Calculated properties

crystal & symmetry & case & functional & remark & theoretical smallest direct gap [eV] & experiment \\
\hline
CdCl2 & R-3m & on the r2SCAN+rVV10 structure & B3LYP & it relaxed far from the starting structure & 5.35 & band gap = 6.4 eV (single crystal, near-normal-incidence reflectance) \\
silver iodate & Pca2$_{1}$, #29 & geometry: r2SCAN-rVV10 & PBE0 & - & 4.64 & band gap = 3.4 eV (approximate value) \\
potassium triniobate & Cmcm, #63 & at the r2SCAN geometry & PBE0 & - & 5.01 & - \\
rhombohedral cesium germanium trichloride & R3m, #160 & geometry: r2SCAN-rVV10 & r2SCAN0 & - & 3.28 & - \\
B1 lead(II) sulfide & - & - & r2SCAN, corrected for spin-orbit coupling & - & 0.20 & smallest direct gap = 0.41 eV (rocksalt, 300 K, direct) \\
chalcopyrite AgFeSe$_{2}$ & - & at the r2SCAN geometry & PBE0 & - & 2.49 & - \\
Mg3Sb2 & P-3m1 & on the r2SCAN+rVV10 structure & evGW0 & - & 2.14 & - \\
1T-SnSe2 & P-3m1 & - & HSEsol & - & 1.83 & smallest direct gap = 1.62 eV (CdI2 type (C6), direct transition, optical absorption) \\
cubic silicon pyrophosphate & Pa$\bar{3}$, #205 & - & hybrid DFT (HSE06) & - & 7.97 & - \\
Na2ZnSn2S6 & Fdd2 & - & hybrid DFT (HSE06) & - & 2.87 & band gap = 2.71 eV (orthorhombic) \\
In2 Li2 S6 Si1 & Cc, #9 & at the r2SCAN geometry & DD-RSH-CAM with spin-orbit coupling & - & 4.03 & band gap = 3.61 eV (powder) \\
monoclinic nickel diphosphide & C2/c, #15 & - & r2SCANh & - & 1.19 & optical gap = 0.73 eV (298 K) \\
rubidium copper vanadium sulfide (Rb$_{2}$CuVS$_{4}$) & Fddd, #70 & geometry: r2SCAN-rVV10 & HSE06 with spin-orbit coupling & - & 2.59 & - \\
niobium pentafluoride & C2/m, #12 & - & r2SCAN0 & - & 8.41 & - \\
rock-salt CsF & Fm-3m & on the r2SCAN structure & G0W0 from PBE & - & 9.22 & - \\
weissbergite (thallium antimony sulfide) & P$\bar{1}$, #2 & geometry: r2SCAN-rVV10 & r2SCAN0 & - & 2.70 & smallest direct gap = 1.69 eV (300 K, reflectivity) \\
Sr2(VO)3(SeO3)5 & Pnma & on the r2SCAN+U structure & LC-ωPBE & - & 9.87 & - \\
cotunnite (PbCl2) & Pnma & on the r2SCAN+rVV10 structure & QSGW with the vertex & - & 6.21 & band gap = 4.86 eV (orthorhombic, 5 K, from n=1 and n=2 excitons, assumed hydrogenic, exciton series) \\
potassium trihydrogen selenite & Pbcn, #60 & - & DFT (r2SCAN) & - & 5.17 & optical gap = 4.88 eV (single crystal, 293 K, optical absorption edge) \\
calcium ferrite-type strontium indate & - & - & DFT (r2SCAN) & - & 2.64 & band gap = 3.6 eV (tunnel structure) \\
Ag1 Bi1 P2 Se6 & R$\bar{3}$, #148 & geometry: r2SCAN-rVV10 & QSGW & - & 2.53 & smallest direct gap = 1.67 eV (at 20 K, by thermoreflectance, on a thin flake) \\
copper niobium oxide (CuNb$_{3}$O$_{8}$) & P2$_{1}$/c, #14 & - & rev-vdW-DF2 & - & 0.88 & smallest direct gap = 1.45 eV (powder, optical absorption edge) \\
potassium copper thorium sulfide (K$_{3}$Cu$_{3}$Th$_{2}$S$_{7}$) & Cmcm, #63 & - & MS2 & - & 1.48 & optical gap = 2.49 eV (at an unstated temperature, by optical spectroscopy) \\
α-iron tetraphosphide & P2$_{1}$/c, #14 & at the r2SCAN geometry & PBEsol-1/2 & - & 1.17 & band gap = 0.32 eV (monoclinic, 300 K, thermal gap, twice the resistivity activation energy, resistivity vs temperature) \\